Computed values

We ran PET-OMAD-S (machine-learned potential) on In3Al4P7 (R3m) and found that its volume is 22 Å³ per atom.
We ran r²SCAN+D3(BJ) on orthorhombic silicon diselenide (Ibam) and found that its volume is 28 Å³ per atom. In experiments on it, the volume is 28.25 Å³/atom (diffraction).
When Cu5InP (P4/mmm) is calculated with r²SCAN+rVV10, the volume is 13 Å³ per atom.
We ran GFN1-xTB (tight binding) on HfTi5C6 (P-3m1) and found that its volume is 10 Å³ per atom.
When BaSrAg2Sb2 (P-3m1) is calculated with PBEsol (remark: doubtful: it relaxed to a cell whose proportions differ from the given one's by over 8%), the volume is 29 Å³ per atom.
When AgGeTaO5 (C2/c) is calculated with PBEsol, the volume is 13 Å³ per atom.
When chalcopyrite AgGaS2 (I-42d) is calculated with PET-MAD-S 1.6 (machine-learned potential), the volume is 22 Å³ per atom. Measurements on it find a volume of 21.30 Å³/atom (diffraction).
We ran HSE06 on YMn2Ga2 (I4/mmm) (remark: not the ground state) and found that its volume is 20 Å³ per atom.
When SnO2 (tin dioxide) (C2/m) is calculated with PBEsol, the volume is 13 Å³ per atom. In experiments on SnO2 (P42/mnm), the volume is 11.97 Å³/atom (diffraction).
We ran BEEF-vdW on Zr3SSe3Te2 (P3m1) and found that its volume is 29 Å³ per atom.
We ran rev-vdW-DF2 on Ti2CSb (P6_3/mmc) and found that its volume is 15 Å³ per atom.
When MoAl (Cmcm) is calculated with r²SCAN+SOC, the volume is 15 Å³ per atom.
When K2CN2 (potassium cyanamide) (C2/m) is calculated with SCAN+rVV10, the volume is 17 Å³ per atom.
When YZn2Ge (P4/mmm) (+2.4% biaxial strain in the (001) plane) is calculated with LDA, the volume is 18 Å³ per atom.
When Hg4Se2STe (Pm) is calculated with r2SCAN, the volume is 30 Å³ per atom.
We ran r2SCAN on ZnCdAs2O7 (Cc) and found that its volume is 13 Å³ per atom.
When AuZn (Pmma) is calculated with BEEF-vdW, the volume is 17 Å³ per atom. In the lab, AuZn (Pm-3m) shows a volume of 16.23 Å³/atom (diffraction).
When Co2AlSi2 (P-3m1) ((0001) in-plane biaxial strain of +2%) is calculated with MS-PBEl, the volume is 12 Å³ per atom.
We ran r2SCAN on BaCd2AgZn (Fmm2) and found that its volume is 26 Å³ per atom.
When AuF2 (gold difluoride) (Cmce) is calculated with optB88-vdW, the volume is 16 Å³ per atom.
We ran LDA on GaSe (gallium selenide) (Cm) and found that its volume is 24 Å³ per atom. In the lab, GaSe (P63/mmc) shows a volume of 24.13 Å³/atom (diffraction).
When CrRh (P4/mmm) is calculated with LDA, the volume is 12 Å³ per atom.
We ran r²SCAN+SOC on MgSc2Pd3 (P4/mmm) (under 5 GPa) and found that its volume is 17 Å³ per atom.
We ran r²SCAN+rVV10 on VSi2I6 (C2/m) and found that its volume is 33 Å³ per atom.